Computed values

formula; space group; system; method; remark; volume [Å³ per atom]; measured
silver tantalate; R-3c, rhombohedral; -; PW91; -; 12; AgTaO3 (R3c): volume = 12.10 Å³/atom (diffraction)
WTi2VO8; Pmmm, orthorhombic; uniaxial strain ∥ [100]: -0.5%; SevenNet-0 (machine-learned potential); doubtful: it relaxed to a cell whose proportions differ from the given one's by over 8%; 11; -